Simulation summary

Q: What does DFT (PBEsol) give for SrLiCuO2 (No. 115) (SL with (m, n) = (2, 2))?
A: The heat of formation is -1.7 eV atom⁻¹.

Task: estimate the DFT (PBEsol) result for ordered ZnGa0.5Al0.5 (No. 12).
Answer: cell volume per atom 15 Å³ per atom

Q: What does DFT (r2SCAN) give for TaMoC2 (P-6m2) (2 + 2 superlattice)?
A: The heat of formation is -0.2 eV atom⁻¹.

Q: What does DFT (r2SCAN) give for ordered Mg0.5Cd0.5Se (No. 122)?
A: The cell volume per atom is 27 Å³ per atom.

Q: What does DFT (PBEsol) give for NaLiTa2O6 (No. 146) (SL with (m, n) = (2, 2)) (remark: doubtful)?
A: The direction-averaged hole mass m_h (harmonic mean) is 2.793 m0.

Q: What does hybrid DFT (HSE06) give for TiZnMg2 (No. 123)?
A: The density of states within about 0.4 eV of the Fermi energy is 0.579 states/eV per atom.

Q: What does DFT (LDA) give for TaWS4 (No. 160) (SL with (m, n) = (2, 2))?
A: The density of states within about 0.4 eV of the Fermi energy is 0.330 states/eV per atom.

Q: What does rVV10 give for a nanosheet of Mg2Ga2S5 (180°-twisted bilayer, S-on-S stacking)?
A: The bilayer binding energy is 0.205 J m-2.

Task: estimate the GW (G0W0@r2SCAN) result for SnGeSe4 (P2221) (2 + 2 superlattice).
Answer: calculated band gap E_g 2.7 eV

Q: What does DFT (PBEsol) give for Ta2Nb2FePt (No. 67) (SL with (m, n) = (1, 1))?
A: The Debye temperature (elastic) is 296.5 K.

Task: estimate the hybrid DFT (HSE06) result for PtAuNiGa (No. 123) (SL with (m, n) = (2, 2)) (remark: doubtful: it includes the strain energy of another functional's geometry).
Answer: heat of formation -0.3 eV atom⁻¹

Task: estimate the MACE-MPA-0 (machine-learned potential) result for CoZnSn (No. 38).
Answer: cell volume per atom 17 Å³ per atom

Q: What does DFT (r2SCAN) give for a sheet of WSTe (two layers, turned 180°, S over W) (remark: doubtful)?
A: The E_vac − E_F is 3.1 eV.

Task: estimate the r2SCAN+D3(BJ) result for VS2 (P-3m1).
Answer: density of states within about 0.4 eV of the Fermi energy 0.612 states/eV per atom

Q: What does SevenNet-0 (machine-learned potential) give for NiGe2 (No. 225)?
A: The incompressibility is 100 GPa.

Q: What does HSE06+BSE give for LaLuV2O8 (No. 13) (SL with (m, n) = (2, 2)) (remark: doubtful)?
A: The binding energy E_b of the lowest-energy direct exciton is 1.119 eV, the first bright exciton energy E_X is 3.832 eV and the real part of the complex refractive index at 589 nm with excitonic effects is 2.154.

Task: estimate the DFT (PBEsol) result for TlKS (No. 62).
Answer: cell volume per atom 29 Å³ per atom

Q: What does MS1 give for Al2Ga2N2PAs (No. 8) (SL with (m, n) = (2, 2))?
A: The calculated band gap E_g is 0.0 eV.

Q: What does MACE-MPA-0 (machine-learned potential) give for YbPtPb2 (P4/mmm)?
A: The polycrystalline shear modulus in the Voigt-Reuss-Hill approximation is 14.44 GPa, the E_Hill is 39.84 GPa, the single-crystal elastic constant C11 is 73.46 GPa, the single-crystal elastic constant C12 is 60.26 GPa, the single-crystal elastic constant C13 is 41.14 GPa and the single-crystal elastic constant C33 is 69.41 GPa.

Task: estimate the DFT (PBEsol) result for KRbInCuCl6 (No. 166) (SL with (m, n) = (2, 2)).
Answer: density of states within about 0.4 eV of the Fermi energy 0.222 states/eV per atom

Q: What does QSGW give for PbSe2 (No. 58)?
A: The optical absorption threshold at 10 per micron is 1.585 eV, the reflectance R at λ = 589 nm is 28.86 %, the refractive index at a wavelength of 589 nm is 3.033, the extinction coefficient at 589 nm is 0.889, the refractive index at a wavelength of 193 nm is 1.628 and the extinction coefficient at 193 nm is 2.080.

Task: estimate the DFT (r2SCAN) result for Cu3Au-type MnNi3.
Answer: cell volume per atom 11 Å³ per atom
Measurements on MnNi3 (Pm-3m) find a volume of 11.60 Å³/atom (diffraction).

Task: estimate the DFT (r2SCAN) result for Ti2Pd2SiGe (No. 26) (SL with (m, n) = (4, 4)).
Answer: heat of formation -0.8 eV atom⁻¹

Task: estimate the hybrid DFT (HSE06) result for MnAsTe2 (No. 166) (SL with (m, n) = (1, 1)).
Answer: density of states within about 0.4 eV of the Fermi energy 0.515 states/eV per atom, degree of spin polarisation around E_F -28.11 % and maximum site-projected spin moment 4.370 μB